Computed values

| Compound | Symmetry | System | expt. | Method | Remark | Result |
|---|---|---|---|---|---|---|
| CScTeY | P6₃mc | neutral C self-interstitial (Cᵢ), supercell size: 32 atoms | - | LAK | - | electronic density of states near the Fermi level (within about 0.4 eV) 0.222 states/eV per atom |
| Pt₅Ta (010) | C2/m | slab thickness = 7.8 Å | - | SevenNet-0 (machine-learned potential) | - | surface energy 1.8 J/m2 |
| BiNi₂Sc₄Zr | Fmmm | Sb substitutional on Bi (SbBi), 1-in-4 replacement | - | r2SCAN+SOC | doubtful: it includes the strain energy of another functional's geometry | energy of substitution -0.8 eV |
| As₄Ba₆BiSb | P31m | - | - | DFT (PBEsol) | - | bulk modulus B 34 GPa |
| As₂BiSr₅ | Fmmm | Si substitutional on As (SiAs), 1-in-8 replacement | - | r2SCAN+rVV10 | doubtful: it includes the strain energy of another functional's geometry | energy of substitution 2.4 eV |
| Cu₂GeS₃ (010) | Imm2 | slab thickness = 22.1 Å | bulk Cu2GeS3 (Cc): band gap = 1.59 eV (exciton photoluminescence) | SG4 | - | calculated band gap 0.0 eV |
| BaH2TeO2F4 | Pmn21 | (100) surface, 16.4 Å film | bulk BaH2TeO2F4 (Pmn21): optical gap = 5.9 eV | DFT (PBEsol) | - | calculated band gap 4.7 eV |
| Mo₃Ta | P4/nmm | W substitutional on Ta (WTa), 1-in-8 replacement | - | hybrid DFT (HSE06) | - | electronic density of states near the Fermi level (within about 0.4 eV) 0.358 states/eV per atom |
| MgZnO2 | P-4m2 | (100) surface, 4.9 Å film | - | HSE06+BSE | - | binding energy of the first direct exciton 1.636 eV; optical gap (lowest bright exciton) 1.988 eV |
| NbS₇SeW₃ | P3m1 | neutral S self-interstitial (Sᵢ), 36-site supercell, all Δμ = 0 relative to the elemental phases | - | vdW-DF-cx | doubtful: it includes the strain energy of another functional's geometry | formation enthalpy 1.7 eV |
| CuHg2GaTe4 | I-42m | - | - | rev-vdW-DF2 | - | calculated electronic gap between occupied and empty levels 0.000 eV |
| CrMnTiV | P4mm | - | - | DFT (r2SCAN) | doubtful: the cells may be in different spin or electronic states, so their differences needn't come from the stated change | smallest interatomic separation 2.480 angstrom |
| Ge₂Lu₂O₇ | C2/m | - | - | DFT (r2SCAN) | - | calculated band gap 4.4 eV |
| Co₂Mo₄NbTi₅ | I4/mmm | - | - | DFT (PBEsol) | - | magnetization M 0.1 Bohr magnetons per atom |
| Al₆As₅Ga₄P₂Sb₃ | C2 | - | - | MACE-MPA-0 (machine-learned potential) | - | bulk modulus B 67 GPa |
| SrHgSn | P63mc | (11-20) surface, 4.9 Å film | - | hybrid DFT (HSE06) | - | conduction band minimum below the vacuum level 2.9 eV |
| BiO₄P (100) | Cmcm | slab thickness = 3.5 Å | - | TM | - | conduction band minimum below the vacuum level 3.9 eV |
| MoReS₃Se | P2/m | sheet, 3L | - | HSE06+D3(BJ) | - | electronic density of states near the Fermi level (within about 0.2 eV) 0.393 states/eV per atom |
| Au₃Co₂Hf₃ (101̄0) | P6̄2m | slab thickness = 6.0 Å | - | HSE12s | doubtful: it includes the strain energy of another functional's geometry | surface energy 2.5 J/m2 |
| Mn4ZnGaC2 | P-6m2 | - | - | DFT (PBEsol) | - | vt (polycrystal) 3.642 km s⁻¹; elastic Debye temperature θD 547.9 K |
| CCoCuLa₂ | P4/mmm | neutral Co vacancy (VCo), 30-site supercell, all Δμ = 0 relative to the elemental phases | - | SOGGA11 | doubtful: it includes the strain energy of another functional's geometry | formation enthalpy 3.4 eV |
| GeLaPPd (100) | P4/nmm | slab thickness = 6.2 Å | - | vdW-DF-cx | doubtful: it includes the strain energy of another functional's geometry | surface energy 1.4 J/m2 |
| AlGaP₃Sc | C222 | - | - | DFT (PBEsol) | - | me* 0.51 m₀ |
| Y2ZnAl | Fm-3m | (110) surface, 12.6 Å film | - | mBEEF | - | workfunction 3.7 eV |
| NiO₃Sr (101̄0) | P6₃mc | slab thickness = 18.5 Å | - | r2SCAN+rVV10 | - | conduction band minimum below the vacuum level 2.9 eV |
| InSnSr₂ (100) | P2₁/m | slab thickness = 12.5 Å | - | r2SCAN+SOC | doubtful: it includes the strain energy of another functional's geometry | surface energy 0.7 J/m2 |
| Cl₆Pb₂Pd (001) | P2₁/c | slab thickness = 16.1 Å | - | r2SCAN+rVV10 | doubtful: it includes the strain energy of another functional's geometry | surface energy 0.3 J/m2 |
| Mg₂S₂SeZn (110) | Cmc2₁ | slab thickness = 12.0 Å | - | hybrid DFT (HSE06) | - | surface energy 0.4 J/m2 |
| Ga₃In₉SbSe₁₁ | Cm | close dopant pair | - | vdW-DF2 | doubtful: it includes the strain energy of another functional's geometry | defect pairing energy (negative when pairing is favourable) -0.041 eV |
| CaLa₂Se₄ | P2/m | Na substitutional on Ca (NaCa), 1-in-4 replacement | - | BLYP | doubtful: it includes the strain energy of another functional's geometry | energy of substitution 2.6 eV |
| Ag₂CaIn (101̄0) | P6₃/mmc | slab thickness = 12.3 Å | - | r2SCAN+D4 | - | workfunction 3.3 eV |
| Ag₂Li₁₁MgNi₄ | Cm | - | - | DFT (PBEsol) | - | volume per atom 14 A^3/atom |